Computed values

Formula, Symmetry, System, Theory, Remark, Result, experimental value
HfTiSi4, Amm2, "(010) surface, 7.2 Å film", DFT (PBEsol), -, work function Φ 4.35 eV, -
rhombohedral gallium phosphide GaP, "R-3m, #166", "neutral Ga_P center, supercell of 28 atoms, under gallium-rich conditions", DFT (PBE), -, E_f 1.15 eV, -
zinc-blende AlN, -, "neutral Va_Al center, 32-atom simulation cell", LAK, -, calculated max. energy gap near EF 2.731 eV; calculated E_gap (HOMO-LUMO) 0.960 eV, "undoped AlN (zincblende, F-43m): band gap 5.34 eV"
face-centered cubic Ag(110) surface, -, d_slab = 8.5 Å, SCC-DFTB (tight binding), -, calculated electronic band gap 0.00 eV, "bulk Ag (Fm-3m): band gap 0 eV (a metal, no gap)"
orthorhombic barium strontium zirconium oxide BaSrZr2O6, "Cmcm, #63", -, rSCAN, -, CBM effective mass 0.60 m₀, -
monoclinic PbSnSeS, "C2, #5", -, HSE06 hybrid DFT, doubtful: it includes the strain energy of another functional's geometry, enthalpy of mixing ΔH_mix from the Pmm2 end members PbSnS2 and PbSnSe2 4.441 meV per atom, -
tetragonal Fe8PbSbAs2, "I4mm, #107", -, DFT (PBEsol), -, magnetic moment per atom 1.42 μ_B/atom, -
trigonal Mg3SSe2(11-20) surface, "P3m1, #156", d_slab = 8.3 Å, DFT (PBE), -, VBM depth below vacuum 6.24 eV, -
orthorhombic ordered Ge0.3Si0.7, "Imm2, #44", "neutral Ge_Si center (site 4 of 4), 30-atom simulation cell", r2SCAN0, -, calculated max. energy gap near EF 1.943 eV; calculated E_gap (HOMO-LUMO) 1.943 eV, "Ge0.3Si0.7 (alloy, amorphous): optical gap 1.5 eV (film, hydrogenated (a-Si1-xGex:H))"
monoclinic magnesium lead tin sulfide MgPb4SnS6(110) surface, "P2/m, #10", d_slab = 7.2 Å, DFT (PBE), -, calculated minimum vertical band gap 1.510 eV, -
trigonal ZrHfS3Se, "P3m1, #156", "Cl_Se center, substituted fraction x = 1/4", DFT (PBEsol), doubtful: it includes the strain energy of another functional's geometry, substitution energy -0.83 eV, -
Si2GeC, P-4m2, -, DFT-LDA, -, volume 14.8 A^3/atom, -
cubic ordered Al0.75In0.25, "Pm-3m, #221", -, DFT (PBE), -, density ρ 4.228 g cm⁻³; avg. NN distance rNN 3.007 Å; lattice constant a 4.252 Å; average nearest-neighbor distance around Al (CN = 12) 3.007 Å; average nearest-neighbor distance around In (CN = 12) 3.007 Å, -
monoclinic indium gallium aluminum antimonide InGa3AlSb5, "Cm, #8", "Sn_Sb center (next to 1 Ga and 3 In), substituted fraction x = 1/15", SevenNet-l3i5 (machine-learned potential), -, substitution energy 0.29 eV, -
NaAgCl2, P3m1, -, HSE06 hybrid DFT, -, calculated max. energy gap near EF 3.544 eV; calculated E_gap (HOMO-LUMO) 3.544 eV, -
rhombohedral zirconium niobium carbide ZrNb3C4, "R-3m, #166", "N_C center (next to 6 Nb), substituted fraction x = 1/16", DFT (PBEsol), -, density of states within about 0.4 eV of the Fermi energy 0.312 states/eV per atom, -
Be2BrCl3, Cm, -, r2SCAN+D3(BJ), -, density ρ 2.458 g cm⁻³; avg. NN distance rNN 2.053 Å; lattice constant a 11.20 Å; length of lattice vector b 5.277 Å; c lattice constant 5.255 Å; lattice parameter β (conventional cell) 117.3 deg, -
rhombohedral lead titanium chloride PbTiCl6, "R3, #146", "free-standing 2D crystal, 1-layer", rev-vdW-DF2, doubtful, electron affinity 5.70 eV, -
tetragonal iron oxide FeO(101) surface, "P42/mmc, #131", d_slab = 9.9 Å, DFT (PBE), not the ground state, electronic density of states at the Fermi level N(EF) 0.626 states/eV per atom; spin polarisation near the Fermi level -94.70 %; largest atomic spin magnetic moment 2.956 μ_B, -
orthorhombic yttrium scandium indium nitride Y2Sc5InN8, "C222, #21", -, DFT (PBEsol), -, calculated max. energy gap near EF 0.403 eV; calculated E_gap (HOMO-LUMO) 0.403 eV, -
monoclinic W-Mo compound W3Mo4(001) surface, "C2/m, #12", d_slab = 10.5 Å, DFT (PBE), -, surface energy 3.17 J/m^2, -
monoclinic ordered HgS0.5Se0.5(010) surface, "Cm, #8", d_slab = 10.6 Å, HSE06 hybrid DFT, -, calculated minimum vertical band gap 1.469 eV, -
trigonal Sn2Pt2S7Se, "P3m1, #156", "neutral S_i center, 36-atom simulation cell", PBE+D3(BJ), -, maximum atomic displacement in the host lattice 0.513 Å, -
monoclinic Sc-Nb-Au-Ag compound Sc2Nb2AuAg, "Cm, #8", -, DFT (PBE), -, bulk modulus B0 110 GPa, -
cubic K-Rb-Bi compound KRb2Bi, "F-43m, #216", -, DFT (PBE), -, bulk modulus B0 10 GPa, -
cubic Mo-Pt-Al compound Mo6PtAl, "Pm-3, #200", -, DFT (PBEsol), -, density of states within about 0.4 eV of the Fermi energy 0.656 states/eV per atom, -
MoAlB MAB phase, -, -, DFT (PBEsol), -, volume 11.5 A^3/atom, volume 11.61 Å³/atom (diffraction)
wurtzite ZnS(10-10) surface, "P63mc, #186", d_slab = 10.0 Å, DFT (PBE), -, calculated minimum vertical band gap 2.226 eV, "bulk ZnS (2H, P63mc): band gap 3.91 eV (2 K, gap at Gamma)"
D022 TiAl3(100) surface, "I4/mmm, #139", d_slab = 5.8 Å, DFT (PBE), -, work function Φ 4.35 eV, -
Ta2W2C3N, Fmm2, -, DFT (PBE), -, average nearest-neighbor distance around C (CN = 6) 2.232 Å, -
orthorhombic gallium aluminum antimonide GaAl2Sb3(010) surface, "Imm2, #44", d_slab = 6.5 Å, MACE-MPA-0 (machine-learned potential), -, surface energy 0.50 J/m^2, -
monoclinic lutetium indium oxide LuInO3(100) surface, "C2/m, #12", d_slab = 5.8 Å, PBE+D4, -, VBM depth below vacuum 5.97 eV, -